First-principles data

crystal; space group; system; experimental value; theory; remark; result
AgIn; P4/mmm; -; -; DFT-PBE; -; average volume per atom 21 Å3/atom
NiSnBr6; R3; -; -; r²SCAN0; -; theoretical band-gap energy 3.7 eV
orthorhombic MnFeCoPd; Pmm2; on the lattice of MnFeCoNi; -; vdW-DF2; -; "DOS near EF (about ±0.4 eV) 1.046 states/eV per atom; maximum atom-resolved spin moment 2.369 Bohr magnetons"
LiNbO3-type lithium metatantalate; -; -; volume 10.56 Å³/atom (diffraction); MACE-MPA-0 (machine-learned potential); -; average volume per atom 11 Å3/atom
monoclinic LaAsSe₃; P2₁/m; -; -; PET-MAD-S 1.6 (machine-learned potential); -; formation energy per atom -1.2 eV/atom
kalsilite (KAlSiO4); P63; -; volume 14.35 Å³/atom (diffraction); DFT-r2SCAN; -; average volume per atom 14 Å3/atom
tetragonal BaInP; I4₁md; at 4.5 GPa; -; DFT-PBEsol; -; volume change -9.002 %
orthorhombic PbSrZr₂O₆; Amm2; -; -; mBJ; -; theoretical min. direct gap 4.813 eV
cubic ordered Si₀.₅Ge₀.₅; Fm3̄m; on the lattice of SiSn; -; DFT-PBEsol; -; DOS at EF 0.552 states/eV per atom
tetragonal Hf₂CN; P4/mmm; -; -; DFT-PBEsol; -; average volume per atom 12 Å3/atom
hexagonal YNbSe₄; P6̄m2; -; -; DFT (LDA); -; DOS near EF (about ±0.2 eV) 1.117 states/eV per atom
Pb3S2Se; I4/mmm; -; -; DFT-r2SCAN; -; average volume per atom 27 Å3/atom
monoclinic ordered Sn₀.₂Si₀.₃Ge₀.₅; Cm; +2.4% biaxial strain in the (100) plane, other dimensions held; -; DFT-PBEsol; -; "average distance from each atom to its closest neighbor 2.490 angstrom; minimum first-shell distance around Si 2.441 angstrom; distance from silicon to the furthest atom in its first coordination sphere 2.622 angstrom"
orthorhombic FePI; Pmn2₁; -2% uniaxial strain along [010]; -; DFT-PBEsol; -; "a-axis lattice constant 3.571 angstrom; length of lattice vector c 5.872 angstrom; calculated density 6.766 g/cm^3; average distance from each atom to its closest neighbor 2.348 angstrom; mean strain normal to the load axis 0.505 %"
trigonal HfTeSe; P3m1; -; -; DFT (LDA); doubtful: it includes the strain energy of another functional's geometry; formation energy per atom -1.1 eV/atom
monoclinic KV₄O₈; Cm; -; -; DFT-r2SCAN; -; maximum atom-resolved spin moment 1.660 Bohr magnetons
TiSi2; Fm-3m; -; -; DFT-PBE; doubtful: the cell is unstable against strain in DFT; "elastic tensor component C11 8.08 GPa; elastic tensor component C12 127.6 GPa; elastic tensor component C44 -34.29 GPa"
triclinic Li₃AlAs₂Mo₂O₁₄; P1̄; +2.4% uniaxial strain along [001], other dimensions held; -; SevenNet-0+D3(BJ) (machine-learned potential); -; "E(ε) − E(0) 2.535 meV/atom; longitudinal stress in uniaxial tension (+) or compression (−) 2.946 GPa"
tetragonal perovskite barium titanium oxide; -; -1.5% biaxial strain in the (001) plane; unstrained BaTiO3 (tetragonal perovskite, P4mm): highest zone-centre phonon 520 cm⁻¹ (powder, 300 K, Raman spectroscopy); PET-OMAD-S (machine-learned potential); without LO-TO splitting; ω_max(Γ) 554 cm-1
Pd3TeSe5; P31m; -; -; PET-MAD-S 1.6 (machine-learned potential); -; "elastic tensor component C44 30.72 GPa; isotropic Poisson ratio (VRH) 0.224; polycrystalline longitudinal sound velocity 3.179 km/s; polycrystalline transverse sound velocity 1.897 km/s; Debye temperature (elastic) 225.1 K"
2H-SiC; P63mc; +2% biaxial strain in the (11-20) plane; unstrained SiC (cubic, F-43m): smallest direct gap 6.0 eV (300 K); DFT-PBE; -; theoretical min. direct gap 3.939 eV
ordered W₀.₅Mo₀.₅S₂; -; atomically thin sheet, +2% uniaxial strain in its plane, at right angles to a shortest lattice vector; -; DFT-PBEsol; -; VBM depth below vacuum 5.9 eV
SrMn2Si2O8; P1; -; -; PBE+U; -; net magnetic moment μ 0.6 μB per atom
tetragonal RbCaInP₂; P4̄m2; -2.4% biaxial strain in the (001) plane; -; DFT-PBEsol; -; minimum optical phonon frequency ω_min at the Γ point (imaginary modes negative) 49.08 cm-1
ordered Sn₀.₇₅Ge₀.₂₅Se; -; atomically thin sheet; -; DFT-r2SCAN; doubtful: it includes the strain energy of another functional's geometry; formation energy per atom -0.1 eV/atom
trigonal Mg₂ZnO₃; P3̄m1; -1.2% biaxial strain in the (0001) plane; -; r²SCAN+D4; -; "E(ε) − E(0) 3.463 meV/atom; average of the two in-plane principal stresses (tension taken as positive) -5.024 GPa"
rhombohedral ordered In₀.₅Al₀.₅P₀.₅Sb₀.₅; R3m; -; -; DFT (LDA); -; formation energy per atom -0.2 eV/atom
copper monoxide; -; atomically thin sheet; -; r²SCAN+D3(BJ); -; WF 5.2 eV
K2PdO2; Immm; -; a = 8.523, b = 6.089, c = 3.119 Å (X-ray diffraction, on the paper's own axes), density 4.436 g/cm³ (X-ray density, X-ray diffraction); DFT-PBEsol; -; "a-axis lattice constant 3.146 angstrom; lattice parameter b 5.274 angstrom; length of lattice vector c 10.18 angstrom; calculated density 4.258 g/cm^3; average distance from each atom to its closest neighbor 2.258 angstrom"
TiSi; Cmmm; +3% biaxial strain in the (100) plane; -; PET-OMat-S (machine-learned potential); -; "E(ε) − E(0) 13.60 meV/atom; average of the two in-plane principal stresses (tension taken as positive) 5.047 GPa"
Ga2AlP3; P3m1; -; -; DFT-PBE; -; "minimum optical phonon frequency ω_min at the Γ point (imaginary modes negative) 72.10 cm-1; orientationally averaged electronic relative permittivity εr,∞ 9.758"
alpha-bismuth iron oxide; -; -; ordered moment 3.75 μB (R3c, for Fe); DFT-r2SCAN; -; maximum atom-resolved spin moment 3.944 Bohr magnetons